How well do first-principles methods describe antifluorite K2Se?

Density. Calculations give 2.35 g/cm³ with r2SCAN+rVV10, 2.361 g/cm³ with PBEsol, 2.25 g/cm³ with PBE, 2.28 g/cm³ with HSE06, 2.522 g/cm³ with LDA and 2.3 g/cm³ with r²SCAN. Measurements give 2.29 g/cm³ (cubic, 298 K).

Volume. Calculations give 38.06 Å³/atom with PBE0, 38.72 Å³/atom with PBE, 38.1 Å³/atom with HSE06, 36.8 Å³/atom with r2SCAN+D3, 36.85 Å³/atom with vdW-DF3-opt2, 36.99 Å³/atom with r2SCAN+rVV10, 34.5 Å³/atom with LDA, 36.83 Å³/atom with r2SCAN+D3(BJ), 36.7 Å³/atom with PBEsol, 37.16 Å³/atom with optB88-vdW, 37.8 Å³/atom with r²SCAN, 37.3 Å³/atom with rev-vdW-DF2, 37.39 Å³/atom with vdW-DF-cx and 37.45 Å³/atom with LAK. Measurements give 37.69 Å³/atom (diffraction).

Cohesive energy. Calculations give 2.56 eV/atom with PBE, 2.71 eV/atom with r²SCAN and 2.81 eV/atom with r2SCAN+rVV10. In the lab it is 2.7 eV per atom (heats of formation).

Lattice constant a. Calculations give 7.819 Å with BEEF-vdW, 7.684 Å with r²SCAN, 7.697 Å with HSE06, 7.608 Å with PBEsol, 7.64 Å with optB88-vdW, 7.858 Å with BLYP, 7.646 Å with SCAN, 7.628 Å with r2SCAN+rVV10, 7.687 Å with AM05, 7.633 Å with r2SCAN-L, 7.454 Å with LDA, 7.743 Å with PBE, 7.633 Å with optB86b-vdW and 7.701 Å with PBE0. Measurements give 7.68 Å (fluorite, X-ray diffraction) and 7.692 Å (antifluorite).

Melting point. Calculations give 977.2 K with r²SCAN. Experiment gives 800 °C, or 1073 K and 820 °C, or 1093 K.

Formation energy. Calculations give -1.138 eV/atom with vdW-DF3-opt2, -1.202 eV/atom with HSE06, -1.135 eV/atom with PBE+D3, -1.299 eV/atom with r²SCAN, -1.11 eV/atom with PBE, -1.14 eV/atom with LDA, -1.284 eV/atom with SCAN, -1.121 eV/atom with vdW-DF-cx, -1.228 eV/atom with BLYP, -1.218 eV/atom with PBE0, -1.292 eV/atom with r2SCAN+rVV10, -1.092 eV/atom with PBEsol, -1.317 eV/atom with r2SCANh and -1.071 eV/atom with AM05. Experiment gives -373 kJ/mol, or -1.29 eV/atom (formation enthalpy, CaF2 structure (C1), 298 K), -394 kJ/mol, or -1.36 eV/atom (formation enthalpy, 298 K, thermochemical tables) and -372.6 kJ/mol, or -1.287 eV/atom (formation enthalpy).